Calculated properties

| formula | space group | experiment | theory | result |
|---|---|---|---|---|
| CaMg14CrO16 | Pmmm, #47 | - | r²SCAN+U | Vzz at the Ca nucleus -4.38 ×10²¹ V/m²; Ca-site field-gradient asymmetry parameter 0.08; Ca quadrupolar coupling constant CQ (absolute value) 4.32 MHz; frequency of the uppermost Ca NQR line 0.926 MHz; Vzz at the Cr nucleus 5.39 ×10²¹ V/m²; Cr-site field-gradient asymmetry parameter 0.83 |
| strontium stannate | C2/m, #12 | - | r²SCAN shifted to the HSE06 gap | refractive index along the b axis at 589 nm 1.87; refractive index at 589 nm nearly normal to the ab plane 1.87; refractive index for 589 nm light polarised at an angle of 8° to the a-axis 1.93 |
| Fe2PdPt3 | Fddd, #70 | - | r²SCAN with spin–orbit coupling | magneto-crystalline anisotropy energy density K_MCA 4.39 MJ/m³; magnetocrystalline anisotropy (MCA) 1.2 meV per magnetic atom; magnetocrystalline anisotropy field μ₀H_A 10 T; dimensionless magnetic hardness (κ) 2.21; theoretical limit of the magnetic energy product (BH)_max 225 kJ/m³; magnetic polarization J (spin only) 1.06 T |
| copper oxysulfate | Pnnm, #58 | Cu2O(SO4) (monoclinic dolerophanite, C2/m): ordered moment 0.86 μB (for Cu, 1.5 K, neutron powder diffraction) | HSE06 hybrid DFT | maximum absolute local magnetic moment on Cu (atomic-sphere integration) 0.69 μ_B |